PET-OMAD-S (machine-learned potential) gives Na$_{3}$LiTe$_{2}$ (No. 224) an enthalpy of formation of -0.9 eV per atom.

AM05 predicts that CuZnO2 (I-42d) (remark: doubtful: it includes the strain energy of another functional's geometry) has an enthalpy of formation of -0.8 eV per atom.

DFT (r2SCAN) gives TaRhCoAl (P4mm) an enthalpy of formation of -0.6 eV per atom.

DFT (PBE) predicts that CuAu-type NbIr has an enthalpy of formation of -0.5 eV per atom.

LAK predicts that Nowotny–Juza lithium zinc arsenide has an enthalpy of formation of -0.6 eV per atom.

DFT (PBEsol) predicts that InAlP2 (P3m1) has an enthalpy of formation of -0.4 eV per atom.

DFT-LDA predicts that TaSi$_{3}$C$_{4}$ (No. 156) has an enthalpy of formation of -0.1 eV per atom.

DFT (PBE) gives ScYGaN$_{3}$ (No. 156) an enthalpy of formation of -1.1 eV per atom.

PBEsol+D3(BJ) gives InAlSi (No. 216) an enthalpy of formation of 0.3 eV per atom.

SevenNet-l3i5 (machine-learned potential) predicts that WNbC (No. 160) has an enthalpy of formation of -0.2 eV per atom.

PET-OMAD-S (machine-learned potential) gives IrCu (Pmmn) an enthalpy of formation of 0.1 eV per atom.

As measured, HfSiO4 (I41/amd) has a formation enthalpy of -3.542 eV/atom (powder, 298 K, drop solution calorimetry). DFT-LDA predicts that HfSiO4 (I41/amd) (remark: doubtful: it includes the strain energy of another functional's geometry) has an enthalpy of formation of -3.6 eV per atom.

PET-OMAD-S (machine-learned potential) predicts that Mg$_{3}$TiB$_{8}$ (No. 191) has an enthalpy of formation of -0.3 eV per atom.

RPBE predicts that GaBPSb (No. 156) has an enthalpy of formation of 0.0 eV per atom.

DFT-LDA predicts that InGaAlP$_{3}$ (No. 156) has an enthalpy of formation of -0.4 eV per atom.

PET-OMat-S (machine-learned potential) gives RuPdSi$_{2}$ (No. 123) an enthalpy of formation of -0.4 eV per atom.

MACE-MPA-0 (machine-learned potential) predicts that HfTaC2 (P4/mmm) (1 + 1 superlattice) has an enthalpy of formation of -0.9 eV per atom.

DFT-LDA predicts that Cu3ScGa2O6 (C2/m) (remark: doubtful: it includes the strain energy of another functional's geometry) has an enthalpy of formation of -1.9 eV per atom.

DFT (PBEsol) predicts that YNi2B2C (I4/mmm) has an enthalpy of formation of -0.6 eV per atom.

DFT (PBE) gives Mo$_{2}$IrCu (No. 99) (remark: doubtful: it includes the strain energy of another functional's geometry) an enthalpy of formation of 0.1 eV per atom.

DFT (PBEsol) predicts that TiW$_{2}$CN$_{2}$ (No. 187) has an enthalpy of formation of -0.9 eV per atom.

DFT (PBE) gives B2 TiOs (Pm-3m) an enthalpy of formation of -0.7 eV per atom.

PET-OMat-S (machine-learned potential) gives Ga$_{3}$P$_{2}$Sb (No. 44) an enthalpy of formation of -0.3 eV per atom.

AM05 predicts that TiRuNiSi2 (I-4m2) (remark: doubtful: it includes the strain energy of another functional's geometry) has an enthalpy of formation of -0.6 eV per atom.